The (101) surface of CuO (space group P42/mmc) (10.1 Å film) was studied in PBE, where its work function equals 5.47 eV. Experiment gives CuO (C2/c) a work function of 5.34 eV (photoemission).

Within PBEsol, the (101) surface of tetragonal W2B (space group I4/mcm) (d_slab = 5.4 Å) is found to have a work function of 4.37 eV.

The (10-10) surface of HfZr2N3 (space group P-3m1) (5.5 Å film) was studied in PBEsol, where its work function equals 3.83 eV.

The (001) surface of cubic Ti2C (d_slab = 8.6 Å) was studied in PBEsol, where its work function equals 3.87 eV.

The (001) surface of Ti (space group Fm-3m) (12.3 Å film) was studied in PBE, where its work function equals 4.03 eV. Measurements on Ti (hcp, P63/mmc) find a work function of 4.33 eV.

Within r2SCAN, the (100) surface of tetragonal PdAu3 (space group I4/mmm) (d_slab = 6.1 Å) is found to have a work function of 5.13 eV.

The (110) surface of tetragonal WGeSi (space group I4mm) (d_slab = 4.6 Å) was studied in PBE, where its work function equals 4.47 eV.

A sheet of C (space group R-3m) (3 layers) was studied in rev-vdW-DF2 (remark: doubtful), where its work function equals 4.45 eV. In the lab, C (graphene, P63/mmc) shows a work function of 4.39 eV (monolayer, threshold X-PEEM).

Within PBEsol, the (110) surface of CoNiGeSi (space group Pmm2) (6.7 Å film) is found to have a work function of 4.78 eV.

Within PBEsol, the (100) surface of orthorhombic RuB2 (d_slab = 4.3 Å) (remark: doubtful) is found to have a work function of 5.01 eV.

A neutral niobium-site vacancy (V(Nb)) in a sheet of NbSe2 (36 atoms/cell) was studied in PBE, where its work function equals 5.46 eV.

The (11-20) surface of trigonal FeCoNi (space group P3m1) (d_slab = 6.1 Å) was studied in PBEsol, where its work function equals 4.43 eV.

The (10-10) surface of FeCo2Si6 (space group P-3m1) (6.5 Å film) was studied in WC (remark: doubtful), where its work function equals 4.64 eV.

Within PBE+D3(BJ), a nanosheet of monoclinic ordered Sn0.5Ge0.5Se2 (space group P2/m) (3L) (remark: doubtful) is found to have a work function of 5.66 eV.

Within PBEsol, the (100) surface of marcasite-type RuAs2 (space group Pnnm) (5.4 Å film) is found to have a work function of 4.76 eV.

Within r2SCAN, the (001) surface of Te (space group Pm-3m) (19.2 Å film) is found to have a work function of 4.79 eV. When Te (P3121) is measured, the work function is 5 eV (photoelectric).

Within PBEsol, a (100) film of TiGa3 (about 8 Å thick, with Ge for the outermost Ga) is found to have a work function of 4.30 eV.

Within rev-vdW-DF2, the (010) surface of monoclinic Ti4CN3 (space group C2/m) (d_slab = 7.5 Å) is found to have a work function of 3.62 eV.

Within PBE, the (11-20) surface of trigonal RuIrCo (space group P3m1) (d_slab = 6.6 Å) is found to have a work function of 4.51 eV.

The (100) surface of orthorhombic NiCu2 (space group Immm) (d_slab = 6.2 Å) was studied in PBE, where its work function equals 4.56 eV.

Within optB88-vdW, the (110) surface of W3Mo4 (space group C2/m) (4.3 Å film) is found to have a work function of 4.61 eV.

Within LDA, the (101) surface of Ta2Si (space group I4/mcm) (9.7 Å film) is found to have a work function of 4.28 eV.

The (110) surface of CsCl-type MgSc (d_slab = 15.1 Å) was studied in LDA, where its work function equals 3.90 eV.

Within r2SCAN, the (110) surface of body-centered cubic Li (d_slab = 9.7 Å) is found to have a work function of 3.26 eV. When Li (Im-3m) is measured, the work function is 2.9 eV.